DFT results

## FeCo2Si (Fm-3m, cubic)
DFT-r2SCAN results
largest atomic moment: 3.10 μB
magnetisation: 1.59 T
size of the spin polarisation at Fermi level: 71 %
lead of parallel spins over the best other order: 185 meV per magnetic atom
observed: ordered moment = 2.6 μB (L2_1 full Heusler, for Fe, 300 K, XMCD at L2), saturation magnetisation = 1.508 T (L21)

## Ir3Si2 (P-3m1, trigonal), Cl interstitial (Cl(i))
DFT-r2SCAN results
volume that one added Cl atom takes up: 15.2 Å³
change of the cell's net moment with one Cl atom added: 0.00 μB

## SnAg5Pd6(12-2) (P2/m, monoclinic)
RPBE results
work function: 4.46 eV

## Ti2Si(0001) (P-62m, hexagonal)
DFT-r2SCAN results
surface energy: 2.18 J/m²

## Ta3B2 (P4/mbm, tetragonal), N interstitial (N(i))
DFT-r2SCAN results
binding energy of one added N atom: 0.06 eV
volume that one added N atom takes up: 7.4 Å³
change of the cell's net moment with one N atom added: 0.00 μB

## Al8In7Cu16AsSe16S16 (P1, triclinic)
r²SCANh results
magnetic moment: 0.00 μB per atom

## InBa4SbO8 (Cmmm, orthorhombic), neutral vacant O site (VO), O-rich
DFT-r2SCAN results
formation energy: 4.21 eV

## Ni3Ta2Si(11-22) (P63/mmc, hexagonal)
DFT-r2SCAN results
remark: on (11−22), O next to Ta, H to Ni and Ta
barrier to splitting adsorbed H2O in r2SCAN: 0.35 eV
energy of H2O's fragments side by side in r2SCAN: -2.33 eV
transition-state energy for splitting H2O in r2SCAN: -0.758 eV

## Cu9Pd2La3(123) (Immm, orthorhombic)
DFT-r2SCAN results
remark: on (123), S next to La, H to Pd
barrier to splitting adsorbed H2S in r2SCAN: 0.07 eV
transition-state energy for splitting H2S in r2SCAN: -0.572 eV

## Ag2ZnSiS4 (Pc), (010) surface
DFT-r2SCAN results
ionization energy: 6.11 eV

## Ti63Ca (Fmm2, orthorhombic)
DFT-PBEsol results
bulk modulus: 115 GPa

## MoNb4Ba7O20 (P3m1, trigonal)
DFT-HSE06 results
calculated band gap: 4.25 eV

## M-type TaYO4, Cl interstitial (Cl(i))
r²SCAN, against HSE06's band edges results
defect's donor level, below the conduction-band bottom: 3.60 eV
defect's acceptor level, above the valence-band top: 2.12 eV
defect's deepest level, from the nearer band edge: 2.12 eV

## CdOsSc2 (Fm-3m, cubic)
DFT-r2SCAN results
volume: 18.5 Å³ per atom

## Ga2SiS (I-42d, tetragonal), Cr replacing Ga (CrGa)
the study of a defect (r²SCAN, against HSE06's band edges) results
defect's formation energy in mid-gap, under the growth that favours it: 1.87 eV

## SnHgRb2Te4 (I-42m, tetragonal)
DFT-HSE06 results
formation energy: -0.68 eV per atom

## weberite-type La3TaO7 (Cmcm), interstitial He
DFT-r2SCAN results
binding energy of one added He atom: -0.61 eV
volume that one added He atom takes up: 8.5 Å³
change of the cell's net moment with one He atom added: 0.00 μB

## Ir2Co5(111) (C2/m, monoclinic)
DFT-r2SCAN results
work function: 4.75 eV

## Ca3MoO6 (R-3)
DFT-r2SCAN results
calculated band gap: 2.99 eV

## Mg2BaO3 (Immm, orthorhombic)
G0W0 with the Bethe-Salpeter equation (from r²SCAN) results
energy of the lowest direct exciton by G0W0 and the Bethe-Salpeter equation: 5.28 eV
calculated binding energy of the exciton that the optical gap counts: 0.57 eV

## Bi4Te5S (C2/m)
DFT-HSE06 results
calculated band gap: 0.71 eV

## Ga2Bi5O12 (C2/m, monoclinic)
r²SCAN+rVV10 results
formation energy: -1.43 eV per atom

## NbRe (Cmmm)
DFT-PBEsol results
shear modulus: 126 GPa
Young's modulus: 330 GPa

## Sn2IrLi (Fm-3m, cubic)
DFT-r2SCAN results
bulk modulus: 116 GPa